DFT-LDA predicts that monoclinic benzene (C₆H₆) (P2₁/c) (under 0.5 GPa pressure) has an atomic volume of 8.0 Å3/atom. When C6H6 (P21/c) at ambient pressure is measured, the volume is 9.30 Å³/atom (298 K, diffraction).
DFT (PBEsol) predicts that Mn2Ni5Si (Pbam) has a total magnetic moment per atom of 1.18 μB per atom.
SevenNet-0 (machine-learned potential) predicts that cubic VMo₃ (Fm3̄m) has a formation energy from the elements of -0.10 eV per atom.
r2SCAN meta-GGA gives rhombohedral CuGa₄MnSe₈ (R3m) (biaxially strained by +1.5% in the (0001) plane) an atomic volume of 22.0 Å3/atom.
r2SCAN meta-GGA predicts that monoclinic Rh₂Co (C2/m) has a mass per unit volume of 11.22 g/cm3, a mean nearest-neighbour distance of 2.576 Å, a lattice constant a of 9.641 Å, a unit cell dimension b of 2.676 Å, a unit-cell edge length c of 6.274 Å and a cell angle beta (conventional cell) of 104.4 degrees.
HSE06 hybrid DFT gives cubic Li₂ZnTi₃O₈ (P2₁3) (biaxially strained by +1.6% in the (001) plane) a calculated minimum direct band gap of 4.932 eV.
DFT (PBEsol) predicts that cubic ZrCuF6 (Fm-3m) has a total magnetic moment per atom of 0.12 μB per atom.
SCAN gives rhombohedral K₄MgAsP (R3m) a mh* (harmonic average over directions) of 2.219 mₑ.